Simulation summary

Compound	Symmetry	Case	measured	Functional	V/N [Å^3/atom]
aluminum titanate	Pnma, No. 62	-	-	DFT-r2SCAN	10.4
CaAg11Al	C2/m	-	-	DFT-r2SCAN	18.7
Te₂SeO₇	Pmn2₁, No. 31	-	-	DFT-r2SCAN	15.7
Ba8O7	R-3m	-	-	optB86b-vdW	23.1
CoNi3	P63/mmc	-	-	OFR2	10.4
CuMg₅O₆	C2, No. 5	-	-	r²SCAN+U	9.3
ZnGa2GeN4	Pc	-	-	DFT-r2SCAN	11.4
A-site-ordered spinel CuInCr₄S₈	-	-	-	DFT-r2SCAN	18.3
NaCaLa₂Rh₄O₁₂	Pm, No. 6	-	-	DFT-r2SCAN	11.8
AgAs₂	P2₁/c, No. 14	-	-	DFT-r2SCAN	22.9
paramontroseite vanadium dioxide	-	-	volume = 11.21 Å³/atom (diffraction)	r²SCAN+U	10.7
ZnN2O2F4	P21/c	-	-	r²SCAN+rVV10	11.7
Cu₉Cd₃GeSb₃Se₁₃	R3, No. 146	-	-	DFT-r2SCAN	22.9
Cs₂AgTaTe₄	C2, No. 5	-	-	r²SCAN+rVV10	40.4
Be₂ClF₇	Cc, No. 9	-	-	r²SCAN+rVV10	12.5
Y₂NiB₁₀	Pbam, No. 55	-	-	DFT-r2SCAN	9.8
InTe2	P-3m1	-	-	r²SCAN+rVV10	30.1
GaSO3Cl2F	P-1	-	-	r²SCAN0	21.1
NaScTi2O6	C2/c	-	-	DFT-r2SCAN	13.3
CaSnTe₂	P4/mmm, No. 123	-	-	r²SCAN+rVV10	32.0
MgHgSb₂	P2₁/c, No. 14	-	-	DFT-r2SCAN	29.0
Sc₆As₅Se	C2/m, No. 12	-	-	DFT-r2SCAN	20.5
tantalum dioxide	Pca2₁, No. 29	without spin polarization	TaO2 (I41/a): volume = 11.31 Å³/atom (diffraction)	DFT-r2SCAN	10.4
Al₂SnTe₄	I4, No. 79	-	-	DFT-r2SCAN	33.2